First-principles data

## tetragonal Al₂LaPtRh (P4/nmm)
DFT-r2SCAN results
volume: 19.1 A^3/atom

## monoclinic Ag₂H₃N₁₁ (P2₁/c)
DFT-r2SCAN results
volume: 12.0 A^3/atom
experiment: volume = 12.06 Å³/atom (220 K, diffraction)

## triclinic C₁₀H₂₄AlN₃ (P1̄)
r2SCAN+rVV10 results
volume: 7.7 A^3/atom

## cubic HgKSbSr (F4̄3m)
r2SCAN+rVV10 results
volume: 32.4 A^3/atom

## trigonal As₄Cu₂Mn₂Sr₃ (P3̄m1)
DFT-r2SCAN results
volume: 22.7 A^3/atom

## cubic Al₂CRuTa₃ (Fd3̄m)
DFT-r2SCAN results
volume: 14.2 A^3/atom

## rhombohedral BiNa₄Np₃S₈ (R3̄m)
DFT-r2SCAN results
volume: 24.1 A^3/atom

## orthorhombic Ca₂PtRhSn₄ (Amm2)
DFT-r2SCAN results
volume: 22.6 A^3/atom